DFT results

Calculations on LuSe (lutetium monoselenide) (P63/mmc) with PET-OMAD-S (machine-learned potential) yield an average volume per atom of 21.9 Å³/atom. As measured, LuSe (Fm-3m) has a volume of 21.67 Å³/atom (diffraction).
With PET-OMAD-S+D3(BJ) (machine-learned potential), we obtain for CaMg2Sb2 (P-3m1) (-0.5% uniaxial strain along [11-20]) an average volume per atom of 26.3 Å³/atom. Measurements on unstrained CaMg2Sb2 (P-3m1) find a volume of 28.51 Å³/atom (diffraction).
Calculations on PbSnPF (Amm2) with PET-MAD-S 1.6 (machine-learned potential) (remark: doubtful: it relaxed to a cell whose proportions differ from the given one's by over 8%) yield an average volume per atom of 23.8 Å³/atom.
With DFT (PBEsol), we obtain for Al4AsN3 (P3m1) an average volume per atom of 13.3 Å³/atom.
Calculations on O6SnTa3 (P63/mcm) with MACE-MPA-0 (machine-learned potential) yield an average volume per atom of 14.5 Å³/atom.
Calculations on LaNaO6Zr2 (I-42m) (+3% biaxial strain in the (001) plane) with SevenNet-0 (machine-learned potential) yield an average volume per atom of 14.6 Å³/atom.
Calculations on bcc iron with DFT (r2SCAN) yield an average volume per atom of 11.9 Å³/atom. In experiments on it, the volume is 11.84 Å³/atom (diffraction).
Calculations on Se4SnTi (P2/m) (at 4 GPa) with DFT (LDA) yield an average volume per atom of 21.4 Å³/atom.
With GFN1-xTB (tight binding), we obtain for AlAs6Ga5 (C222) an average volume per atom of 23.6 Å³/atom.
Calculations on Si2GeSn (P-4m2) (-0.5% biaxial strain in the (110) plane) with DFT (PBEsol) yield an average volume per atom of 23.9 Å³/atom.
Calculations on Ag3Cu3Sn2 (Amm2) (+1% biaxial strain in the (010) plane) with PET-OMat-S (machine-learned potential) yield an average volume per atom of 17.3 Å³/atom.
Calculations on RbAgCl2 (P-3m1) with PET-OMat-S (machine-learned potential) yield an average volume per atom of 28.5 Å³/atom.
With DFT (LDA), we obtain for CdI2-type cobalt(II) bromide an average volume per atom of 21.3 Å³/atom.
With MACE-MPA-0 (machine-learned potential), we obtain for ClPZr (P-4m2) an average volume per atom of 22.9 Å³/atom.
Calculations on HgIn2Mg2Sn (Pm) with MACE-MPA-0 (machine-learned potential) yield an average volume per atom of 24.6 Å³/atom.
Calculations on CoFeGeSi (P21) (+1.5% biaxial strain in the (001) plane) with rSCAN yield an average volume per atom of 11.7 Å³/atom.